First-principles data

La2Ga2Sb [R-3m] by r²SCAN → crystallographic density D_x 6.33 g/cm^3, energy relative to the most stable decomposition products 50 meV/atom, cohesive energy E_c 4.27 eV atom⁻¹, density of states at the Fermi energy 0.44 per eV per atom
UZnO4 [P2/c], (11-1) slab by r²SCAN → surface formation energy 0.6 J/m2
ordered MnCoNiSn0.5Ge0.5 [Pmmm] by r²SCAN → crystallographic density D_x 8.76 g/cm^3, energy relative to the most stable decomposition products 6 meV/atom, cohesive energy E_c 4.30 eV atom⁻¹, density of states at the Fermi energy 0.30 per eV per atom
Mg3YSrLiN4 [P3m1] by r²SCAN → atomic volume 13 A^3/atom
Mg4Zn3O7 [P63], (10-10) surface by r²SCAN → surface formation energy 1.3 J/m2
Co19Si8B4 [C2], (10-1) surface by r²SCAN → surface formation energy 2.3 J/m2
Al2Sr3P4 [C2/c] by r²SCAN → atomic volume 25 A^3/atom
Gd3KO2NI3 [Fmmm] by an estimate of Ce³⁺'s light (PBEsol ΔSCF and a learned potential's force constants) → estimated ΔE_Stokes(Ce³⁺) 0.36 eV, estimated PL linewidth of each Ce(III) doublet component at T = 300 K 264 meV
IrY14Na2O14I14Br5 [P-1] by r²SCAN → net magnetization 0.0 μ_B/atom
AlMgLiP2 [Pna2_1] by HSE → calculated bandgap energy 2.5 eV
Pd16Ta5Ti7 [P4/mmm] by r²SCAN → atomic volume 16 A^3/atom
AgW3V5Ti [P4/nmm], (110) slab, slab: large by learned potential, on a structure that it relaxed and DFT didn't → machine-learning force field (MLFF) adsorption energy ΔE_ads of O at a geometry relaxed only with the MLFF -2.27 eV